evGW0 predicts that the bismuth scandium oxide BiScO4 (P2/c, #13) has a calculated band gap of 2.91 eV. PBEsol gives V10Ge3Si3 (Fmm2) a density of 6.45 g/cm³, an energy above competing phases of 33 meV/atom and a states at Fermi level of 0.59 per eV per atom. r2SCAN+U predicts that CuAl2O4 (I41/amd) has a calculated band gap of 1.55 eV. r2SCAN predicts that the (10-12) surface of Mg2ZnO3 (P-3m1) has an ionization potential of 5.21 eV. r2SCAN predicts that CoRu3 intermetallic (Pm-3m, #221) has a shear modulus of 185 GPa and a Young's modulus of 455 GPa. Boltzmann equation in the hybrid HSE06 predicts that PbHg2O4 (C2/m) (temperature: 300) has a mean lattice thermal conductivity at 300 K by the Boltzmann equation in HSE06 of 5.51 W/(m K), a lattice thermal conductivity in its worst direction at 300 K by the Boltzmann equation in HSE06 of 3.01 W/(m K), a ratio of the best direction's lattice thermal conductivity to the worst's at 300 K by the Boltzmann equation in HSE06 of 2.86, a mean width of the phonons, as a share of their frequency, at 300 K by the Boltzmann equation in HSE06 of 2.40 % and a share of the lattice thermal conductivity that is tunnelling between modes at 300 K by the Boltzmann equation in HSE06 of 2.59 %. HSE06, intrinsic part, bands filled at 300 K predicts that LuRh (Pm-3m) has a spin Hall conductivity in HSE06 of 698 ħ/e S/cm and a spin Hall conductivity in HSE06 with the spin along its own flow of 0 ħ/e S/cm. r2SCAN+rVV10 gives Ga2CuAgTe2S2 (C2, #5) a bulk modulus of 63 GPa. HSE06 gives the cesium nickel iodide CsNiI3 (P63/mmc, #194) a calculated least direct gap of 2.67 eV. In experiments on CsNiI3 (P63/mmc), the optical gap is 1.47 eV (powder, diffuse reflectance). HSE06 gives the sodium titanium oxide Na2Ti12O25 (P1, #1) a static dielectric constant of 30.9. r2SCAN gives ZrNbGa (I4/mmm) a density of 7.44 g/cm³, an energy above competing phases of -2 meV/atom, a cohesive energy of 5.49 eV/atom and a states at Fermi level of 0.86 per eV per atom. r2SCAN predicts that FeB-type YPt (Pnma) has a depth of absorption at 30.4 nm by TDDFT of 9.8 nm, a depth of absorption at 58.4 nm by TDDFT of 12.8 nm, a reflectance at 30.4 nm by TDDFT of 3.06 % and a reflectance at 58.4 nm by TDDFT of 3.4 %. r2SCAN predicts that Ca6SiO8 (Fm-3m, #225) has a bulk modulus of 121 GPa. AMSET without the carriers' screening of phonons (r2SCAN's bands fitted to HSE06's, with spin-orbit coupling) predicts that CdCuAgSiSe4 (I-4, #82) has a mobility of electrons at 600 K by AMSET of 173 cm²/(V s), a peak power factor with electrons at 600 K by AMSET of 5.3 μW/(cm K²), a Seebeck coefficient with 10¹⁹ electrons per cm³ at 600 K by AMSET of -159 μV/K, a peak figure of merit with electrons at 600 K for an assumed lattice of 0.26, a mobility of electrons at 600 K by AMSET along the second-best axis of 174 cm²/(V s) and a rate at which polar phonons scatter electrons in the pure crystal at 600 K of 60.4 per ps. r2SCAN predicts that the (101) surface of palladium telluride Pd4Te (Fdd2, #43) has a surface energy of 1.03 J/m². DD-RSH-CAM with spin-orbit coupling predicts that the thallium titanium oxide Tl2TiO3 (Pnma, #62) has a calculated excess of the least direct gap over the band gap by DD-RSH-CAM of 0.07 eV. r2SCAN predicts that Cu2CdSiS4 (Pmn21) (temperature: 300) has a lattice thermal conductivity along c at 300 K by the Boltzmann equation in r2SCAN of 4.43 W/(m K). r2SCAN gives chalcopyrite copper aluminum selenide (I-42d, #122) a density of 4.77 g/cm³, an energy above competing phases of -37 meV/atom and a cohesive energy of 3.89 eV/atom. Experiment gives CuAlSe2 (I-42d) a density of 4.7 g/cm³ (chalcopyrite). r2SCAN gives the yttrium zirconium nitride YZr3N4 (Pm-3m, #221) a phonon-limited resistivity at 300 K along the best direction in r2SCAN, with any correction for spin-orbit coupling of 16.88 μΩ cm. DD-RSH-CAM with spin-orbit coupling predicts that Ga4GeSb2Te (I-42m, #121) has a calculated band gap of 0.71 eV. BSE on r2SCAN predicts that sodium lanthanum double sulfate (P-1, #2) has a linear dichroism of the O K edge of 4.66 Mb and a depth of the O K edge's first peak under the conduction band by the Bethe-Salpeter equation of 0.4 eV. r2SCAN gives the (011) surface of Sc6MgNi2 intermetallic (Immm, #71) (nonmagnetic calculation) a work function of 3.30 eV. Meep, on r2SCAN gives MgRh2Sn (Fm-3m) a wire-grid extinction ratio at 248 nm of 27.9 dB and a wire-grid transmittance at 248 nm of 45 %. r2SCAN predicts that terbium sesquitelluride (Fddd, #70) (remark: 4f moments left out) has a net magnetic moment of 0.00 μB per atom.